Task: estimate the DFT (r2SCAN) result for AlAu3O6 (space group P-1).
Answer: V/N 12 Å3/atom

Q: What does N12 give for NaNbF3 (space group Imma, No. 74) (remark: doubtful: the cells may be in different spin or electronic states, so their differences needn't come from the stated change)?
A: The V/N is 12 Å3/atom.

Task: estimate the DFT (PBEsol) result for In4BSb2As3 (space group R3m, No. 160).
Answer: V/N 28 Å3/atom

Q: What does hybrid DFT (HSE06) give for RbCrSe2O8 (space group P-3, No. 147)?
A: The V/N is 16 Å3/atom.

Q: What does DFT (PBEsol) give for Cu2HgSnS2Se2 (space group Ama2, No. 40)?
A: The V/N is 22 Å3/atom.

Task: estimate the DFT (PBEsol) result for Nb5Ni (space group Cmmm) (-1% uniaxial strain along [001]).
Answer: V/N 16 Å3/atom
In the lab, unstrained Nb5Ni (Fd-3m) shows a volume of 16.44 Å³/atom (diffraction).

Q: What does DFT (PBEsol) give for VFeGaC (space group P6_3mc, No. 186)?
A: The V/N is 11 Å3/atom.

Q: What does AM05 give for Cr2MoCo5 (space group Cmmm, No. 65)?
A: The V/N is 11 Å3/atom.

Task: estimate the r2SCAN+D3(BJ) result for Na2PdCl6 (space group R-3, No. 148).
Answer: V/N 23 Å3/atom

Q: What does MACE-MPA-0 (machine-learned potential) give for La6SbBi5 (space group C2/m, No. 12) (under uniaxial strain of -0.75% in the [100] direction)?
A: The V/N is 37 Å3/atom.

Q: What does r2SCAN+SOC give for Ti2TaC (space group P63/mmc) (at 5 GPa)?
A: The V/N is 14 Å3/atom.

Task: estimate the MACE-MPA-0 (machine-learned potential) result for PtZn2Ge (space group P6_3/mmc, No. 194).
Answer: V/N 16 Å3/atom

Q: What does DFT (r2SCAN) give for Zn2SnSiP4 (space group I-4)?
A: The V/N is 21 Å3/atom.

Q: What does DFT (r2SCAN) give for YAu2Al (space group Fm-3m, No. 225)?
A: The V/N is 20 Å3/atom.

Task: estimate the HSE06+D3(BJ) result for C17H13F3O5S (space group P-1, No. 2) (2 GPa) (remark: doubtful: the cell isn't fully relaxed).
Answer: V/N 9 Å3/atom
Experimentally, C17H13F3O5S (P-1) at ambient pressure has a volume of 10.85 Å³/atom (273 K, diffraction).

Q: What does vdW-DF-cx give for LaFBr2 (space group R3m, No. 160)?
A: The V/N is 27 Å3/atom.

Task: estimate the DFT (r2SCAN) result for B7N3P3As (space group Imm2, No. 44) (12 GPa).
Answer: V/N 9 Å3/atom

Q: What does SOGGA give for PbSnSeTe (space group Pmm2, No. 25)?
A: The V/N is 29 Å3/atom.

Task: estimate the DFT (r2SCAN) result for CaAlF6 (space group Fm-3m, No. 225).
Answer: V/N 16 Å3/atom

Q: What does DFT (PBEsol) give for Ca4BiTe2Br (space group P2, No. 3)?
A: The V/N is 31 Å3/atom.

Task: estimate the MACE-MPA-0 (machine-learned potential) result for SrLaRu2Ge2 (space group P4mm, No. 99).
Answer: V/N 23 Å3/atom

Q: What does SevenNet-l3i5+D3(BJ) (machine-learned potential) give for LiO2Br (space group P42/ncm)?
A: The V/N is 14 Å3/atom.

Q: What does DFT (LDA) give for ordered Hf0.5Zr0.5B2 (space group P6/mmm, No. 191)?
A: The V/N is 10 Å3/atom.

Q: What does DFT (r2SCAN) give for Bi2RuTiO6 (space group C2/m, No. 12)?
A: The V/N is 13 Å3/atom.

Q: What does DFT (PBEsol) give for Pd2Al3 (space group P63/mmc)?
A: The V/N is 17 Å3/atom.

Q: What does DFT (r2SCAN) give for CuGa2AsS2 (space group I-4m2, No. 119)?
A: The V/N is 20 Å3/atom.

Q: What does DFT (PBEsol) give for Pd2Co3Pt2Ni (space group I-4m2, No. 119)?
A: The V/N is 13 Å3/atom.

Q: What does r2SCAN+D3(BJ) give for Nb3TeSe5 (space group Cm)?
A: The V/N is 23 Å3/atom.

Q: What does rev-vdW-DF2 give for ordered GaTe0.5Se0.5 (space group P3m1, No. 156)?
A: The V/N is 28 Å3/atom.

Task: estimate the PET-OMAD-S (machine-learned potential) result for CdAl2Te4 (space group P-42m, No. 111).
Answer: V/N 32 Å3/atom

Q: What does DFT (PBEsol) give for TiCrAs (space group P-62m, No. 189)?
A: The V/N is 14 Å3/atom.

Q: What does DFT (r2SCAN) give for ordered Mg0.2Cd0.4Hg0.4Se (space group C2, No. 5)?
A: The V/N is 29 Å3/atom.